{"formula": "rhombohedral TaSe2H", "sg": "R3m", "case": "isolated sheet, 1-layer slab", "xc": "LAK", "ionization energy [eV]": 6.40}
{"formula": "tetragonal Sc-Pd-Pt-Bi compound Sc2PdPt8Bi", "sg": "I4/mmm", "case": "two widely spaced dopants", "xc": "r2SCAN+SOC", "remark": "doubtful: it includes the strain energy of another functional's geometry", "interaction energy of the pair (negative for attraction) [eV]": -0.025}
{"formula": "tetragonal Y8Ge5Te", "sg": "I-4", "case": "Si-for-Ge substitution (SiGe) (site 1 of 2), sublattice concentration 1/10", "xc": "HSE12", "density of states within about 0.4 eV of the Fermi level [states/eV per atom]": 0.584}
{"formula": "tetragonal silver indium telluride (AgInTe2)", "sg": "I-42d", "xc": "HSE", "computed widest gap near the Fermi level [eV]": 0.949, "computed gap between filled and empty levels [eV]": 0.949, "expt.": "band gap = 0.96 eV"}
{"formula": "trigonal W3NbSe4Te4", "sg": "P3m1", "xc": "HISS", "remark": "doubtful", "density of states within about 0.4 eV of the Fermi level [states/eV per atom]": 0.195}
{"formula": "hexagonal titanium gold arsenide (Ti6AuAs2)", "sg": "P-62m", "xc": "r2SCAN+D3(BJ)-ATM+SOC", "remark": "doubtful: it includes the strain energy of another functional's geometry", "formation energy [eV per atom]": -0.73}
{"formula": "cubic La-Ni-Ga compound La2NiGa6 (110) surface", "sg": "Fm-3m", "case": "12.5 Å slab", "xc": "GGA-PBEsol", "surface energy [J/m²]": 1.20}
{"formula": "trigonal tantalum chromium carbide (Ta4Cr2C3)", "sg": "P3m1", "case": "Nb-for-Ta substitution (NbTa) (site 4 of 4), sublattice concentration 1/16", "xc": "HSE", "substitution energy [eV]": 0.16}
{"formula": "tetragonal GaCuSr2O3S (100) surface", "sg": "P4/nmm", "case": "9.6 Å slab", "xc": "HSE", "computed smallest direct gap [eV]": 1.121, "expt.": "bulk GaCuSr2O3S (P4/nmm): band gap = 2.43 eV (powder, diffuse reflectance)"}
{"formula": "cubic Zr-Ta compound ZrTa2", "sg": "Fd-3m", "case": "neutral Ta monovacancy (VTa), supercell size: 24 atoms, chemical potential limit: Ta-rich", "xc": "PET-OMat-S (machine-learned potential)", "formation energy [eV]": 1.89}
{"formula": "rhombohedral Li2KAsBr6 (11-20) surface", "sg": "R-3", "case": "6.7 Å slab", "xc": "HSE", "computed band gap [eV]": 3.80}
{"formula": "rhombohedral ordered Hg0.75Zn0.25Se0.5Te0.5", "sg": "R3m", "xc": "GGA-PBEsol", "remark": "without LO-TO splitting", "highest zone-center phonon [cm⁻¹]": 179}
{"formula": "L12 Co3V", "case": "Nb-for-vanadium substitution (Nb(V)), sublattice concentration 1/8", "xc": "HSE", "substitution energy [eV]": 0.01}
{"formula": "trigonal cobalt aluminum silicide (Co2AlSi2)", "sg": "P-3m1", "case": "Zn-for-Al substitution (ZnAl), sublattice concentration 1/9", "xc": "r²SCAN", "substitution energy [eV]": 0.99}
{"formula": "CaHfIrGa", "sg": "F-43m", "xc": "HSE", "remark": "doubtful", "electron effective mass [electron masses]": 0.73}
{"formula": "Si8CGe7", "sg": "Cm", "case": "neutral H interstitial, 32-atom cell, from the pure elements", "xc": "r²SCAN", "formation energy [eV]": 1.45}
{"formula": "orthorhombic hafnium cobalt silicide (HfCoSi)", "sg": "Pnma", "case": "(001) facet, 10.5 Å slab", "xc": "r²SCAN", "surface energy [J/m²]": 2.87}
{"formula": "CaMg8Y3", "sg": "P3m1", "case": "La substituting for Y (next to 3 Ca, 12 Mg and 1 Y), 1 in 9", "xc": "r²SCAN", "substitution energy [eV]": -0.08}
{"formula": "monoclinic indium gallium aluminum antimonide (InGa4AlSb6)", "sg": "Cm", "case": "(010) facet, 19.6 Å slab", "xc": "HISS+SOC", "computed band gap [eV]": 1.18}
{"formula": "rhombohedral ordered Ga0.8Al0.2As0.8Sb0.2", "sg": "R3m", "case": "Zn-for-Al substitution (ZnAl), sublattice concentration 1/4", "xc": "PET-MAD-S 1.6 (machine-learned potential)", "substitution energy [eV]": 0.69}
{"formula": "orthorhombic ordered Cd0.5Zn0.5O (010) surface", "sg": "Pna2_1", "case": "10.3 Å slab", "xc": "HSE", "mean distance to the nearest neighbour [Å]": 1.985, "distance between the film's outermost nuclei [Å]": 8.768, "shortest distance between two atoms [Å]": 1.863}
{"formula": "Nb6Mn5Ru", "sg": "Immm", "case": "neutral Nb vacancy (next to 7 Mn, 6 Nb and 1 Ru), 24-atom cell", "xc": "r²SCAN", "mean outward shift of the defect site's first shell of neighbours [Å]": -0.004, "largest shift of a host atom [Å]": 0.142}
{"formula": "chalcopyrite CuAlS2", "sg": "I-42d", "case": "Se substituting for Cu, 1 in 8", "xc": "r²SCAN", "substitution energy [eV]": 3.01}
{"formula": "tetragonal Mg-Ti-Pd compound Mg2TiPd9", "sg": "P4/mmm", "case": "Sc-for-Ti substitution (ScTi), sublattice concentration 1/4", "xc": "GGA-PBEsol", "density of states within about 0.4 eV of the Fermi level [states/eV per atom]": 0.843}